MnGe3S2Te2 in R-3m | r²SCAN | volume: 22.5 Å³/atom
CrP2 in P63/mmc | mBEEF | volume: 14.2 Å³/atom
RuNiCu in Imm2 | optB88-vdW | volume: 12.4 Å³/atom
ScPt5Sb in P4/mmm | r2SCAN+D3(BJ) | volume: 17.0 Å³/atom
ordered PtSSe0.5Te0.5 in P1, ordered Cm structure with 46% unlike-atom pairs | rev-vdW-DF2 | volume: 20.1 Å³/atom
Li4Co7O16 in P21 | CAM-B3LYP | volume: 9.5 Å³/atom
Ni2Ag2Cu3Al3 in Cm, P = 9 GPa | GGA-PBEsol | volume: 12.9 Å³/atom
Ti5WMn4 in P4/mmm, P = 4 GPa | HSE06 | volume: 13.3 Å³/atom
SmFe2C2 in I4/mmm, (100) in-plane biaxial strain of +1.5% | MACE-MPA-0 (machine-learned potential) | volume: 12.0 Å³/atom
Ti2BiSb3 in Fmm2, (001) in-plane biaxial strain of -0.5% | PET-OMAD-S (machine-learned potential) | volume: 21.5 Å³/atom
C4H8N2O4 in C2/m, P = 8 GPa | MACE-MPA-0+D3(BJ) (machine-learned potential) | volume: 7.7 Å³/atom [lab value: C4H8N2O4 (C2/m) at ambient pressure: volume 9.35 Å³/atom (diffraction)]
AlB3N4 in Amm2 | PET-OMat-S (machine-learned potential) | volume: 7.4 Å³/atom
Mg2Y3 in P4/mmm | MEAM (force field) | volume: 27.9 Å³/atom
W2Ru5Cu in Amm2 | optB88-vdW | volume: 14.1 Å³/atom
TaMnPd6 in P4/mmm, at 10 GPa | HSE12 | volume: 14.4 Å³/atom
Tl3WO3F3 in R3, P = 8 GPa | HSE06 | volume: 16.3 Å³/atom
Ag2CuSnTe4 in Ama2 | GGA-PBEsol | volume: 29.9 Å³/atom
ordered Sn0.5Ge0.5 in C2/m, (010) in-plane biaxial strain of -2.4% | revTPSS | volume: 21.6 Å³/atom
BaCaMnO4 in I4mm | MACE-MPA-0 (machine-learned potential) | volume: 14.1 Å³/atom
PNO2F6 in C2/m, at 1 GPa | r2SCAN+D3(BJ) | volume: 10.9 Å³/atom
Sc5FeAg4 in P4/mmm | GGA-PBEsol | volume: 18.3 Å³/atom
Li2PbGeS3Se in Cm, ordered Cm structure with 50% unlike-atom pairs | GGA-PBEsol | volume: 21.1 Å³/atom
Ga2O3 (gallium(III) oxide) in Pbcn | MACE-MPA-0 (machine-learned potential) | volume: 9.7 Å³/atom [lab value: Ga2O3 (C2/m): volume 10.44 Å³/atom (273 K, diffraction)]
In2AsSb in Ima2 | r²SCAN | volume: 31.8 Å³/atom